{"compound": "Ge3Si2C", "space_group": "#8", "system": "neutral silicon-site vacancy (next to 1 C), 36-atom supercell", "method": "GFN1-xTB (tight binding)", "electronic DOS in a window of about ±0.4 eV centered on the Fermi energy [states/eV per atom]": 0.216}
{"compound": "ordered ZnS0.5Te0.5 (11-20)", "space_group": "#156", "system": "d_slab = 6.1 Å", "method": "revPBE", "calculated direct band gap [eV]": 2.351}
{"compound": "TiSSe", "space_group": "#156", "method": "LDA", "V/N [Å^3/atom]": 19.0}
{"compound": "Ge3Si5", "space_group": "Pm", "method": "LDA", "enthalpy of formation [eV/atom]": 0.02}
{"compound": "LiZn3 (0001)", "space_group": "#194", "system": "d_slab = 8.6 Å", "method": "r²SCAN", "average nearest-neighbor distance ⟨dNN⟩ [Å]": 2.687, "distance between the top and bottom atomic planes of the slab [Å]": 7.100, "shortest interatomic distance d_min [Å]": 2.681}
{"compound": "Sc6InN7", "space_group": "#12", "system": "neutral scandium-site vacancy (site 1 of 3), 28-atom supercell", "method": "HSE06", "remark": "doubtful: the moment doesn't fit the electron count, so bands are partly filled on this k-mesh", "calculated largest eigenvalue gap in the neighborhood of the Fermi level [eV]": 1.440, "calculated gap between the highest occupied and lowest unoccupied levels [eV]": 0.000, "net spin magnetic moment per cell [Bohr magnetons]": 2.253, "maximum local spin moment [Bohr magnetons]": 0.475}
{"compound": "FeTaO4", "space_group": "#12", "method": "GGA-PBE", "V/N [Å^3/atom]": 13.2}
{"compound": "Na4SnS4 (001)", "space_group": "#114", "system": "d_slab = 3.5 Å", "method": "r²SCAN", "remark": "doubtful: it includes the strain energy of another functional's geometry", "surface energy γ [J/m^2]": 0.37}
{"compound": "NaBiO3", "space_group": "#167", "experiment": "NaBiO3 (R-3): optical gap 2.6 eV (at an unstated temperature)", "method": "HSE06@PBE", "calculated VBM–CBM gap [eV]": 1.31}
{"compound": "Ti3IrSi4", "space_group": "Pm", "method": "r²SCAN", "electronic DOS in a window of about ±0.4 eV centered on the Fermi energy [states/eV per atom]": 0.504}
{"compound": "Au2Ag3Pd3In2", "space_group": "#6", "method": "GGA-PBE", "remark": "doubtful: it includes the strain energy of another functional's geometry", "E_mix (ref. AuAg3In and AuPd3In, both R3m) [meV atom⁻¹]": -24.88}
{"compound": "YSc4N5 (100)", "space_group": "#12", "system": "d_slab = 18.6 Å", "method": "GGA-PBEsol", "EA [eV]": 3.62}
{"compound": "TiTa3O8", "space_group": "P2/m", "method": "PET-OMat-S (machine-learned potential)", "K0 [GPa]": 221}
{"compound": "CdCr2S4 thiospinel", "system": "neutral chromium-on-cadmium antisite defect, relative to the pure elements, supercell of 28 atoms", "method": "SevenNet-0 (machine-learned potential)", "E_f [eV]": 0.26}
{"compound": "CaMnSi", "space_group": "P4/nmm", "system": "neutral Ca vacancy, 24-atom cell, from the pure elements", "method": "GGA-PBEsol", "E_f [eV]": 2.62}
{"compound": "SnSi2C3", "space_group": "#156", "system": "neutral tin-site vacancy, 24-atom supercell", "method": "MS2", "remark": "doubtful: the moment doesn't fit the electron count, so bands are partly filled on this k-mesh", "net spin magnetic moment per cell [Bohr magnetons]": 1.124, "maximum local spin moment [Bohr magnetons]": 0.235}
{"compound": "ordered Sc0.6In0.4N", "space_group": "#166", "system": "silicon-for-indium substitution, on 1 of 6 sublattice sites", "method": "GGA-PBEsol", "remark": "doubtful", "net spin magnetic moment per cell [Bohr magnetons]": 0.355, "maximum local spin moment [Bohr magnetons]": 0.041}
{"compound": "LaFe4P12", "space_group": "#204", "system": "nickel-for-iron substitution, with 25% nickel", "method": "optB88-vdW", "remark": "doubtful", "electronic DOS in a window of about ±0.4 eV centered on the Fermi energy [states/eV per atom]": 0.224}
{"compound": "BiSbSTe2", "space_group": "C2/m", "method": "LDA", "enthalpy of formation [eV/atom]": -0.23}
{"compound": "FeCo2Pt (110)", "space_group": "#47", "system": "d_slab = 6.3 Å", "method": "GGA-PBE", "net magnetization [μB/atom]": 1.70}
{"compound": "Ge3Sb2Se6", "space_group": "#160", "system": "silicon-for-antimony substitution (site 2 of 2), with 25% silicon", "method": "rVV10", "electronic DOS in a window of about ±0.4 eV centered on the Fermi energy [states/eV per atom]": 0.272}
{"compound": "Cd2Zn4S3TeSe2", "space_group": "#8", "method": "r²SCAN", "enthalpy of formation [eV/atom]": -0.77}
{"compound": "MnP-type PdSi (100)", "space_group": "#62", "system": "d_slab = 11.1 Å", "method": "GGA-PBEsol", "surface energy γ [J/m^2]": 1.82}
{"compound": "ordered GaSe0.5S0.5", "system": "neutral selenium-site vacancy in a sheet, relative to the pure elements, supercell of 48 atoms", "method": "GGA-PBE", "E_f [eV]": 2.06}